{"formula": "Hf2Ni9As", "sg": "P4/mmm", "case": "Mo substituting for Hf, 1 in 8", "xc": "r2SCAN+SOC", "remark": "doubtful: it includes the strain energy of another functional's geometry", "substitution energy E_sub [eV]": 2.37}
{"formula": "intermetallic Zr6RuBi2", "sg": "P31m", "case": "Zr-site Sc (ScZr) (13-fold site), 1 of 18 replaced", "xc": "PBEsol", "substitution energy E_sub [eV]": -0.19}
{"formula": "Cu2GaAlTe4 (copper gallium aluminum telluride)", "sg": "I-42m", "experiment": "Cu2GaAlTe4 (alloy, I-42d): band gap 1.65 eV (film, optical absorption)", "xc": "mBEEF", "calculated maximum bandgap in the neighbourhood of the Fermi energy [eV]": 0.512, "calculated energy gap between occupied and unoccupied states [eV]": 0.512}
{"formula": "HgZn4STe4", "sg": "Imm2", "case": "(100) surface, 8.5 Å film", "xc": "LDA", "remark": "doubtful: it includes the strain energy of another functional's geometry", "E_surf [J/m^2]": 0.46}